{"compound": "A15 AuTa3", "space_group": "Pm-3n, cubic", "system": "-3% biaxial strain in the (110) plane", "method": "GGA-PBEsol", "remark": "doubtful", "energy relative to the unstrained structure [meV/atom]": 31.35}
{"compound": "In3Hg2RhCe", "space_group": "P-4m2, tetragonal", "method": "GGA-PBE", "electronic density of states near the Fermi level (within about 0.2 eV) [states/eV per atom]": 1.216, "spin polarization near EF [%]": 54.78, "largest local magnetic moment (spin contribution) [μ_B]": 0.539}
{"compound": "ZnGeSi2N4", "space_group": "I-4", "method": "MACE-MPA-0 (machine-learned potential)", "single-crystal elastic constant C11 [GPa]": 262.7, "single-crystal elastic constant C12 [GPa]": 125.7, "single-crystal elastic constant C13 [GPa]": 133.8, "single-crystal elastic constant C33 [GPa]": 178.1, "single-crystal elastic constant C44 [GPa]": -66.58}
{"compound": "GaHf", "space_group": "P-6m2, hexagonal", "lab value": "GaHf (Pbcm): volume 18.35 Å³/atom (diffraction)", "method": "GGA-PBE", "mean atomic volume [A^3/atom]": 19.6}